Calculated properties

In4N2PAs in Pmm2, at 3 GPa
functional: GGA-PBEsol
theoretical VBM–CBM gap: 0.00 eV

orthorhombic ordered ZnS0.25Se0.75 in Pmn2_1
functional: HSE
theoretical smallest valence-to-conduction band gap at the same k-point: 2.694 eV

TiWSi4 in P4/nmm
functional: r²SCAN
N(E) within ~0.4 eV of E_F: 0.346 states/eV per atom

tetragonal Bi2Sr2BaO6 in I4/mmm
functional: GGA-PBEsol
remark: without LO-TO splitting
highest phonon wavenumber at q = 0 (without LO–TO splitting): 622 cm⁻¹

InAl2GaSb3As in Pm, +1% biaxial strain in the (001) plane
functional: r²SCAN
strain-induced change in total energy: 1.966 meV per atom
average in-plane stress (tensile positive): 1.091 GPa

15R-zinc monosulfide in R3m, +2.25% [1-100]/[11-20] shear strain
functional: r²SCAN
theoretical VBM–CBM gap: 2.72 eV
measured: unstrained ZnS (phase not stated): band gap = 3.66 eV (300 K, direct)

triclinic Al2Ag2STe3 in P1
functional: SevenNet-0 (machine-learned potential)
volume: 28.9 A^3/atom

Ni2Ga2Se5 in P-3m1
functional: HSE
N(E) within ~0.2 eV of E_F: 0.356 states/eV per atom

monoclinic Ta2Se3 in P2_1/m
functional: optB86b-vdW
N(E) within ~0.2 eV of E_F: 0.435 states/eV per atom

tetragonal AlMoV2 in P4_2/mmc, under uniaxial strain of -1.5% in the [110] direction, other dimensions fixed
functional: r²SCAN
N(E) within ~0.2 eV of E_F: 1.304 states/eV per atom

cubic carbon diselenide (CSe2) in Pa-3
functional: MGGAC
hole effective mass (harmonic mean over directions): 1.232 m₀

YC in Fm-3m
functional: SOGGA11
N(E) within ~0.2 eV of E_F: 0.830 states/eV per atom
average Fermi velocity: 5.340 10⁵ m/s
ΔE relative to Cmcm: -40.91 meV per atom

Pd3Pb4 in C2/m, on the lattice of Pd3Sn4
functional: GGA-PBEsol
N(E) within ~0.2 eV of E_F: 0.403 states/eV per atom

KAg3S2 in R-3m
functional: HSE
remark: doubtful
theoretical smallest valence-to-conduction band gap at the same k-point: 0.684 eV

orthorhombic Bi3InAg2 in Amm2
functional: SOGGA
N(E) within ~0.2 eV of E_F: 0.433 states/eV per atom

monoclinic Al2Ga4N5As in Cm
functional: PET-OMAD-S (machine-learned potential)
Debye temperature derived from elastic moduli: 555.2 K

Mn2Ni4PtPd in Pmmm, +1.5% biaxial strain in the (001) plane
functional: HSE
theoretical VBM–CBM gap: 0.00 eV

beta-zirconium monosilicide
functional: GGA-PBEsol
volume: 17.2 A^3/atom
measured: volume = 17.49 Å³/atom (diffraction)

monoclinic TiWSSe3 in C2/m, under an applied pressure of 1 GPa
functional: r2SCAN+D3(BJ)
volume: 20.2 A^3/atom

monoclinic C8H8I4 in P2_1/c
functional: rVV10
volume: 15.1 A^3/atom

rhombohedral Ge4SSeTe2 in R3m, R3m ordering, 30% unlike pairs
functional: GGA-PBEsol
formation enthalpy: -0.16 eV/atom

monoclinic PbSnLa4O10 in P2/m
functional: HSE
shortest Sn nearest-neighbour distance: 2.060 Å
largest Sn–ligand distance in the first coordination shell: 2.156 Å

Hf2CSe MAX phase
functional: GGA-PBEsol
N(E) within ~0.2 eV of E_F: 0.166 states/eV per atom

Cu2SnTe3 in Cmc21, +1% biaxial strain in the (001) plane
functional: r²SCAN
a: 13.07 Å
b-axis length: 7.530 Å
length of lattice vector c: 7.107 Å
ρ_calc: 5.967 g/cm^3
average distance from each atom to its closest neighbor: 2.622 Å
shortest Te nearest-neighbour distance: 2.587 Å
measured: unstrained Cu2SnTe3 (cubic, F-43m): density = 6.29 g/cm³ (X-ray density from lattice parameters)

monoclinic SbAl7P2As6 in Pm
functional: HSE
theoretical smallest valence-to-conduction band gap at the same k-point: 1.009 eV

hexagonal Ni3Ti4 in P6/mmm
functional: BEEF-vdW
theoretical VBM–CBM gap: 0.00 eV

BaAgPSe4 in I-4, on the lattice of BaAgPS4
functional: mBJ
E_onset (α = 10 μm⁻¹): 2.668 eV
optical reflectance for 589 nm light: 20.05 %
n at 589 nm: 2.618
extinction coefficient at 589 nm: 0.091
n at 193 nm: 1.999
extinction coefficient at 193 nm: 1.238

tetragonal Al2Pd2La in P4/nmm, (001) in-plane biaxial strain of +1.5%
functional: GGA-PBEsol
volume: 19.4 A^3/atom

Si4H11NO2Te in Pmn21
functional: TPSS
remark: doubtful
hole effective mass (harmonic mean over directions): 5.393 m₀

rhombohedral Al3Ni4La in R-3m
functional: OFR2
remark: doubtful: it includes the strain energy of another functional's geometry
formation enthalpy: -0.56 eV/atom

Cr in Im-3m, +0.5% biaxial strain in the (001) plane
functional: LDA
N(E) within ~0.2 eV of E_F: 0.683 states/eV per atom
average Fermi velocity: 5.474 10⁵ m/s
strain-induced change in total energy: 1.062 meV per atom
average in-plane stress (tensile positive): 3.087 GPa

wurtz-stannite Cu2MgSiS4, (100) in-plane biaxial strain of +1.5%
functional: MACE-MPA-0+D3(BJ) (machine-learned potential)
volume: 18.6 A^3/atom
measured: unstrained Cu2MgSiS4 (Pmn21): volume = 18.83 Å³/atom (293 K, diffraction)